Calculated properties

[SCAN] ordered In0.5Al1.5O3 (R3), H in an interstitial position: change in total magnetic moment of the cell on adding one H atom = 0.69 μ_B
[r2SCAN+rVV10] ordered RbCd0.5Zn0.5HTe (Pna2_1): magnetic moment per atom = 0.00 μ_B/atom
[hybrid DFT (HSE06)] ScAgS2 (I-42d): calculated energy band gap = 2.80 eV
[DFT (r2SCAN)] Pt9Rh24Ta7 (P-6m2): volume = 14.6 Å³ per atom
[r2SCAN+U] GeMoO4 (110) (Cmmm): surface formation energy = 1.28 J/m2
[DFT (r2SCAN)] Be2HfC2 (0001) (P-3m1): surface formation energy = 1.94 J/m2
[r2SCAN+rVV10] MgSnO4H2 (C2/m): heat of formation = -1.92 eV/atom
[r2SCAN+U] VAl7O12 (R3): volume = 8.7 Å³ per atom
[r2SCAN+rVV10] ZnMg3N (Pm-3m): density = 3.32 g/cm^3, energy relative to competing phases = 136 meV atom⁻¹, cohesive energy per atom = 2.78 eV/atom, D(EF) = 0.32 per eV per atom
[hybrid DFT (HSE06)] Ra3Ge4Se (I4/mcm): calculated energy band gap = 1.18 eV
[DFT (r2SCAN)] ordered Ni4In1.5Ga0.5N (11-1) (P2_1/m), without spin polarization: surface formation energy = 1.21 J/m2
[hybrid DFT (HSE06)] TaHfC2 (R-3m): volume = 11.7 Å³ per atom
[hybrid DFT (HSE06)] PdSrO3 (C2/c): calculated energy band gap = 1.95 eV
[DFT (r2SCAN)] Bi2W4Se5S3Br3Cl3 (P3): shear modulus of elasticity = 11 GPa, Young's modulus = 28 GPa
[the study of a defect (r2SCAN, against HSE06's band edges)] MgAs2O6 (P-31m), F in an interstitial position: energy of formation of the defect with the Fermi energy at the gap centre, in the growth limit that favours it = 4.68 eV, fluorine interstitial defect formation energy relative to the pure element, with the Fermi level at midgap = 2.08 eV
[hybrid DFT (HSE06)] K2C2O4 (Pbam): calculated smallest direct band-gap energy Eg,dir = 4.39 eV
[r2SCAN+rVV10] Ga11ZnCd11Ag12GdTe36 (Cm) (remark: the magnetic order is undecided): maximum atomic magnetic moment μ_max = 7.05 μ_B, saturation magnetic polarisation Js = 0.04 T, energy gain of the FM state over the most stable alternative spin configuration = 0.0 meV per magnetic atom
[DFT (r2SCAN)] Rh3Cu (I4/mmm): volume = 13.2 Å³ per atom
[hybrid DFT (HSE06)] LiGdAg8Cd2Sn4Se8S8 (C2): calculated energy band gap = 1.25 eV
[hybrid DFT (HSE06)] GaAlO3 (P21/c): magnetic moment per atom = 0.00 μ_B/atom
[DFT (r2SCAN)] CoFeLi4N2 (P-3m1): heat of formation = -0.38 eV/atom
[DFT (r2SCAN)] benitoite-type TlGe3TaO9 (0001): ionisation energy I at the semilocal level = 6.87 eV, E_vac − E_CBM (semilocal DFT) = 2.47 eV
[r2SCAN+rVV10] Tm2CS (R-3m): heat of formation = -1.65 eV/atom
[r2SCAN+rVV10] Cu3Ac (101) (Pnma): surface formation energy = 1.13 J/m2
[r2SCAN+rVV10] arsenious oxide (As4O6) (I-43m): shear modulus of elasticity = 5 GPa, Young's modulus = 12 GPa [measured: As4O6 (amorphous): shear modulus = 4.5 GPa, Young's modulus = 11.9 GPa]
[r2SCAN+U] MoBiCsO6 (Pnma): shear modulus of elasticity = 57 GPa, Young's modulus = 140 GPa
[r2SCAN+rVV10] Th4Ge3Bi (R-3m): magnetic moment per atom = 0.00 μ_B/atom
[DFT (r2SCAN)] AlInO3 (10-11) (R-3): surface formation energy = 1.50 J/m2
[DFT (LDA)] RhTe2 (Pa-3), compare: structure: V0 (LDA) = 21.71 Å³ per atom, LDA formation energy = -0.443 eV/atom [measured: volume = 22.27 Å³/atom (diffraction)]
[r2SCAN+rVV10] ordered BiCd0.5Zn0.5O2Br0.5Cl0.5 (Pm): magnetic moment per atom = 0.00 μ_B/atom
[r2SCAN+U] Ni2K3IO9 (P6_3/mmc): shear modulus of elasticity = 16 GPa, Young's modulus = 42 GPa
[DFT (r2SCAN)] AgHgVO4 (Fdd2): heat of formation = -1.45 eV/atom